GaPN2O [Cm] (+1.5% biaxial strain in the (001) plane) was studied in PBEsol, where its volume equals 12 Å³/atom.

Within PET-MAD-S 1.6 (machine-learned potential), Y2PCl3 [P4/mmm, no. 123] (uniaxial strain ε = +1% along [110]) is found to have an energy relative to the unstrained cell of 0.760 meV/atom and a uniaxial stress, positive in tension of 0.890 GPa.

NbW3Se8 [P-6m2] was studied in GFN1-xTB (tight binding), where its bulk modulus equals 54 GPa.

Within PBE, Pd6GeSi2 [P-62m, no. 189] (remark: doubtful: it includes the strain energy of another functional's geometry) is found to have an energy of formation of -0.6 eV/atom.

Within PBE, ilmenite-type ZnTiO3 [R-3] is found to have a volume of 11 Å³/atom.

ordered W0.5Mo0.5N [Cc, no. 9] was studied in r²SCAN, where its shortest distance from N to its first shell of neighbours equals 2.137 Å and its longest distance from N to its first shell of neighbours equals 2.261 Å.

Within PBE, trigonal platinum dibismuthide [P31m, no. 157] is found to have a volume of 27 Å³/atom. Experiment gives PtBi2 (Pa-3) a volume of 25.08 Å³/atom (diffraction).

Within PBEsol, ordered Ge0.25Si0.75O2 [P3, no. 143] (+1.2% (0001) biaxial strain) is found to have a volume of 17 Å³/atom.

LuIn2Ga [P4/mmm, no. 123] (uniaxial strain ε = -0.8% along [100]) was studied in PBEsol, where its density of states within about 0.2 eV of the Fermi level equals 0.402 states/eV per atom, its mean Fermi velocity equals 7.385 10⁵ m/s and its uniaxial stress, positive in tension equals -0.582 GPa.

perovskite strontium cobaltite (-1% (001) biaxial strain) was studied in PBEsol, where its net moment equals 0.5 μB/atom. Experimentally, unstrained SrCoO3 (cubic perovskite, Pm-3m) has a saturation moment per atom of 0.5 μB.

Within r²SCAN+D3(BJ), Cu2ZnSnS3Se [C2, no. 5] is found to have a calculated band gap of 0.4 eV.

Within PET-OMat-S (machine-learned potential), SnGe2Te3 [I4/mmm, no. 139] (under an applied pressure of 3 GPa) is found to have a volume of 27 Å³/atom.

Within r²SCAN, Zr3NbTi4Si8 [Pmm2] (+1.6% biaxial strain in the (001) plane) is found to have a calculated band gap of 0.0 eV.

Within PBE, SrCaNb2O6 [P4/mmm, no. 123] is found to have a volume of 13 Å³/atom.

Within PET-OMat-S (machine-learned potential), Co3Au [Pm-3m, no. 221] (uniaxial strain ε = +3% along [111]) is found to have an energy relative to the unstrained cell of 9.601 meV/atom and a uniaxial stress, positive in tension of 7.949 GPa.

Cs4CdPb3Br12 [Im-3m, no. 229] was studied in MACE-MPA-0 (machine-learned potential), where its volume equals 42 Å³/atom.